PBE gives LiTi3O4 (space group Cmmm) (at a pressure of 10 GPa) a mean atomic volume of 8.8 Å^3/atom.
In experiments on unstrained SiO2 (P42/mnm), the optical gap is 8.75 eV (single crystal, 290 K, optical absorption threshold). PBEsol predicts that SiO2 (space group P6222) ((11-20) in-plane biaxial strain of -3%) has a calculated direct band gap of 5.822 eV.
PBE gives Nb3Sn (space group Pm-3m) (at a pressure of 6 GPa) a N(E) within ~0.2 eV of E_F of 0.997 states/eV per atom and a ⟨v_F⟩ of 3.093 10⁵ m/s.
LDA predicts that HfScAuGa (space group F-43m) has a mean atomic volume of 18.1 Å^3/atom.
Measurements on MnPd (Pm-3m) find a volume of 15.63 Å³/atom (diffraction). LDA predicts that MnPd (space group Pm-3m) has a mean atomic volume of 13.5 Å^3/atom.
PBE predicts that WCrB8 (space group C2/m) has a ΔH_f of -0.19 eV atom⁻¹.
MACE-MPA-0 (machine-learned potential) predicts that HfTi5N6 (space group P-1) (+2.4% biaxial strain in (100), no Poisson relaxation) has an elastic strain energy of 20.90 meV/atom and an average in-plane stress (tensile positive) of 13.09 GPa.
r²SCAN gives PbCaHf2O6 (space group P4/mmm) (remark: doubtful) a m_h* (harmonic average over directions) of 1.879 m_0.
In the lab, unstrained CdTe (cubic, F-43m) shows a density of 5.87 g/cm³ (300 K). In the lab, unstrained CdTe (sphalerite, F-43m) shows a = 6.5 Å. PBEsol gives zinc-blende CdTe (space group F-43m) (+1% uniaxial strain along [111]) a unit-cell parameter a of 6.502 angstrom, a density of 5.800 g/cc, a mean distance to the closest neighbouring atom of 2.814 angstrom, a minimum first-shell distance around Cd of 2.814 angstrom, a longest Cd–neighbour distance in the first coordination sphere of 2.820 angstrom and an average lateral strain of -0.290 %.
PET-OMAD-S+D3(BJ) (machine-learned potential) gives CdMg3SSe3 (space group R3m) a mean atomic volume of 24.9 Å^3/atom.
PBEsol predicts that a sheet of Ti2SSe3 (remark: doubtful: it includes the strain energy of another functional's geometry) has a ΔH_f of -1.21 eV atom⁻¹.
PBEsol gives Ge2N2O (space group Imm2) a m_h* (harmonic average over directions) of 1.355 m_0.
PBEsol predicts that HfWO5 (space group I4mm) (with the lattice vectors of TiWO5) (remark: doubtful) has a m_h* (harmonic average over directions) of 1.528 m_0.
PBE gives Mg2SnSiO6 (space group R3) (uniaxial strain ε = +1.2% along [0001]) a lowest zone-center optical phonon frequency (negative if imaginary) of 186.5 cm-1, a ⟨ε_∞⟩ of 3.572, an orientationally averaged refractive index in the long-wavelength limit of 1.890 and a birefringence (n_e − n_o) of -0.105.
PBEsol gives an atomically thin sheet of ZrSn2S6 (under an in-plane biaxial strain of +1%) an E_vac − E_CBM of 5.83 eV.
PBEsol gives CdInGaTe4 (space group P222) a m_h* (harmonic average over directions) of 0.204 m_0, a Voigt–Reuss–Hill shear modulus of 14.78 GPa, a Young's modulus E in the Hill approximation of 38.22 GPa, a Voigt-Reuss-Hill Poisson ratio ν_VRH of 0.293 and a polycrystalline longitudinal sound velocity of 2.955 km s⁻¹.